With DFT (PBE), we obtain for WTeO6 (space group P4mm) a cell volume per atom of 14.0 Å³ per atom.
With DFT (PBEsol), we obtain for Ir2PtNiSi4 (space group Pm) (-1% biaxial strain in the (100) plane) a cell volume per atom of 13.7 Å³ per atom.
Calculations on Hf2Rh3Pt3B2 (space group P4mm) with DFT (PBE) yield a cell volume per atom of 14.8 Å³ per atom.
With DFT (PBEsol), we obtain for AlGaP$_2$ (space group R3m, rhombohedral) (biaxial ε$_∥$ = -1.5%, (11$\bar{2}$0) plane) a perpendicular strain ε$_⊥$ along the (11$\bar{2}$0) normal of 0.969 %.
Calculations on Mg$_{17}$La$_2$ (space group R$\bar{3}$m, rhombohedral) with PET-OMat-S (machine-learned potential) yield a lowest optical phonon frequency at Γ (imaginary shown as negative) of 61.52 cm-1.
Calculations on Fe$_2$OSe (space group P4/mmm, tetragonal) with rVV10 (remark: not the ground state) yield a lowest optical phonon frequency at Γ (imaginary shown as negative) of 54.57 cm-1.
Calculations on Ag$_2$CeSi$_2$ (space group I4/mmm, tetragonal) with DFT (PBEsol) yield a cell volume per atom of 18.4 Å³ per atom. As measured, it has a volume of 19.19 Å³/atom (diffraction).
With rev-vdW-DF2, we obtain for a 2D sheet of SnSSe (uniaxial strain of +2.25% in the sheet plane, transverse to the shortest primitive vector, no Poisson relaxation) an electron affinity χ of 5.67 eV.